DFT results

| formula | space group | case | theory | remark | maximum zone-center phonon frequency (no LO-TO splitting) [cm-1] | measured |
|---|---|---|---|---|---|---|
| wurtzite BeTe | P6_3mc, No. 186 | - | DFT (r2SCAN) | without LO-TO splitting | 502 | BeTe (F-43m): highest zone-centre phonon 461 cm⁻¹ (film, Raman scattering) |
| Zn2Ge2P2SbAs | P1, No. 1 | (001) in-plane biaxial strain of +1.6% | DFT-PBEsol | without LO-TO splitting | 355 | - |
| RuIn3 | P42/mnm | +2% biaxial strain in the (110) plane, other dimensions held | DFT (r2SCAN) | without LO-TO splitting | 238 | - |
| LaYSbN2 | I4mm, No. 107 | - | MACE-MPA-0 (machine-learned potential) | doubtful: it relaxed to a cell whose proportions differ from the given one's by over 8%; without LO-TO splitting | 443 | - |
| W2MoSnC4 | P3m1 | - | DFT-PBEsol | without LO-TO splitting | 747 | - |
| Ba3Hg2Cd2As4 | P-3m1, No. 164 | - | DFT-PBEsol | without LO-TO splitting | 162 | - |
| V2Al3 | C2/m, No. 12 | - | SevenNet-l3i5 (machine-learned potential) | doubtful: it relaxed to a cell whose proportions differ from the given one's by over 8%; without LO-TO splitting | 351 | - |
| InGa3As2Sb2 | Amm2, No. 38 | P = 8 GPa | DFT (r2SCAN) | without LO-TO splitting | 271 | - |
| Ti2Cd | I4/mmm, No. 139 | - | HISS | without LO-TO splitting | 312 | - |
| KNaLi2Be4P4 | C2/m, No. 12 | - | DFT-PBEsol | without LO-TO splitting | 672 | - |
| La2Sc2Si2N | I4/mmm | - | DFT-PBEsol | without LO-TO splitting | 469 | - |
| ZnTe | F-43m, No. 216 | (001) in-plane biaxial strain of -1.5% | DFT-PBEsol | without LO-TO splitting | 186 | unstrained ZnTe (zinc blende, F-43m): highest zone-centre phonon 177 cm⁻¹ (single crystal, 300 K, off-resonance Raman) |
| Ga3AlPSb3 | Cm, No. 8 | (010) in-plane biaxial strain of -2% | DFT-PBEsol | without LO-TO splitting | 407 | - |
| Pb4SSe2Te | P4/mmm | - | DFT-PBEsol | without LO-TO splitting | 183 | - |
| BaMgPt2In | I-4m2, No. 119 | - | PET-MAD-S 1.6 (machine-learned potential) | without LO-TO splitting | 235 | - |
| CuSiP2 | I-42d, No. 122 | with the lattice vectors of CuGeP2 | hybrid DFT (HSE06) | without LO-TO splitting | 449 | - |